Simulation summary

crystal	symmetry	case	theory	result
Hf-Ru-Bi compound Hf6RuBi2	P-62m, no. 189	-	DFT-r2SCAN	density 13.44 g cm⁻³; energy relative to the most stable decomposition products 22 meV per atom; cohesive energy per atom 5.76 eV per atom; density of states at the Fermi level 0.60 per eV per atom
zinc antimonide ZnSb2	P43212, no. 96	-	r²SCAN+rVV10	static εr 26.3
Na2SbAsSe4	P1, no. 1	-	DFT-HSE06	computed smallest direct band-gap energy Eg,dir 1.57 eV
Nb-Ni-Tl compound NbNiTl	F-43m, no. 216	-	r²SCAN+rVV10	density 11.06 g cm⁻³; energy relative to the most stable decomposition products 224 meV per atom; cohesive energy per atom 4.60 eV per atom
Li2Zr5S8	C2/m	pH: 7	a Pourbaix diagram (r²SCAN, with tabulated energies of ions and oxides)	thermodynamic driving force for aqueous decomposition at pH 7 and a potential of 1.23 V 5.85 eV per atom; proportion of atoms other than O and H forming aqueous or gaseous species at 1.23 V and pH 7 67 %; volume ratio of oxygen-containing solid products to the parent phase at pH 7 and 1.23 V 0.6
cesium stannate	Cmcm, no. 63	-	DFT-r2SCAN	density 5.60 g cm⁻³; energy relative to the most stable decomposition products -51 meV per atom; cohesive energy per atom 3.94 eV per atom
CdIn2SiP4	I-42m, no. 121	-	r²SCAN, of the electrons alone, at long wavelengths	index of refraction (n) 3.102; birefringence Δn 0.020
LiLuMgN2	P3m1	-	DD-r²SCANH with spin-orbit coupling	computed band gap 3.75 eV